Computed values

TiMoN2 [P-3m1, trigonal] by PBE => density of states within about 0.2 eV of the Fermi level 0.272 states/eV per atom, mean Fermi velocity 3.656 10⁵ m/s
YSc2InN4 [I-4m2, tetragonal], neutral In vacancy (V_In), under -0.75% of biaxial strain in the (001) plane, 40-atom cell, from the pure elements by r2SCAN => formation energy 4.79 eV
Hf2ZrTiO8 [I-4] by PBEsol => volume 10.7 Å³ per atom
Ti8Si7Ge [C2/m, monoclinic], As-on-Si substitution (As_Si) (site 3 of 4), 1 in 14 by PBEsol => density of states within about 0.4 eV of the Fermi level 0.599 states/eV per atom
Ge4Si [C2/m, monoclinic] by HSE06@PBE (remark: doubtful: the step to a band edge, which was taken from another method's bands, may not hold here) => calculated smallest direct gap 0.848 eV [lab value: Si0.2Ge0.8 (hexagonal (lonsdaleite, 2H) random alloy, P63/mmc): band gap 0.57 eV (nanostructure, 4 K, photoluminescence)]
CaBe2As2 [P-3m1, trigonal], (11-20) face, 9.5 Å film by LDA => ionization potential 4.18 eV
Al2PAs [Pmn21, orthorhombic], (110) face, 6.8 Å film by PBE (remark: doubtful: it includes the strain energy of another functional's geometry) => surface energy 0.74 J/m²
Cd3Hg2S5 [R3m, rhombohedral], neutral antisite S on the Hg sublattice (S_Hg) (site 2 of 2), 30-atom cell by r²SCAN+D4 => calculated widest gap near the Fermi level 0.747 eV, calculated gap between filled and empty levels 0.747 eV
WMoO6 [P4mm, tetragonal], vanadium-on-Mo substitution, 1 in 4 by r2SCAN (remark: doubtful: it includes the strain energy of another functional's geometry) => substitution energy 0.78 eV
Mg3Ni19PtB6 [Imm2, orthorhombic] by PBEsol => lattice constant a 7.442 Å, lattice constant b 10.45 Å, lattice constant c 7.480 Å
SnSi2Ge3 [P3m1, trigonal], As-on-Ge substitution (As_Ge) (next to 1 Si and 3 Sn), 1 in 12 by PBE => substitution energy 0.12 eV
GaAlAs2 [R3m], neutral As-on-Ga antisite (site 2 of 2), 32-atom cell, from the pure elements by LDA (remark: doubtful: it includes the strain energy of another functional's geometry) => formation energy 1.99 eV
NaLiNb4O10 [C2/m, monoclinic] by r2SCAN (remark: doubtful: it includes the strain energy of another functional's geometry) => formation energy -2.68 eV per atom
InAl2P2As [P3m1, trigonal] by PBEsol (remark: doubtful) => static dielectric constant 12.3
rock-salt ScN [Fm-3m], (110) surface, 15.8 Å film by PBEsol (remark: doubtful) => density of states within about 0.2 eV of the Fermi level 0.038 states/eV per atom
Cs2CrFeCl6 [C2/m] by PBEsol => net magnetic moment 0.71 μB per atom